TaSiC2 in P63mc, (11-20) surface, 6.4-Å-thick slab | GGA-PBEsol | surface energy: 2.0 J/m²
Ge7Si3 in Cm, neutral Ge-on-Si antisite (GeSi) (site 3 of 3), 30-atom simulation cell | HSE06@PBE | calculated widest gap near the Fermi level: 0.978 eV | calculated gap between filled and empty levels: 0.978 eV
Ag2Th in P6/mmm, (11-20) surface, 12.0-Å-thick slab | GGA-PBEsol | density of states within about 0.2 eV of the Fermi level: 1.014 states/eV per atom
Ge2Si5C in I-4 | GGA-PBEsol (remark: doubtful: it includes the strain energy of another functional's geometry) | formation energy: 0.1 eV per atom
ZrBaS3 in P3m1 | GGA-PBEsol | lattice constant a: 4.470 Å | lattice constant c: 7.153 Å | density: 4.356 g/cm³ | mean distance to the nearest neighbour: 2.659 Å | shortest distance between two atoms: 2.391 Å
Sn3Si2CGe4 in Imm2, (100) surface, 4.0-Å-thick slab | r²SCAN | ionization energy: 4.8 eV
wurtzite GaN in P63mc, (10-10) surface, 8.4-Å-thick slab | PBE+D3(BJ) | electron affinity: 4.2 eV; vs experimental value: electron affinity = 4.06 eV ((10-10) face, scanning tunnelling spectroscopy in vacuum)
In2O3 in Pbcn, (100) surface, 4.0-Å-thick slab | GGA-PBE | ionization energy: 6.1 eV; vs experimental value: In2O3 (Ia-3): ionisation energy = 8.15 eV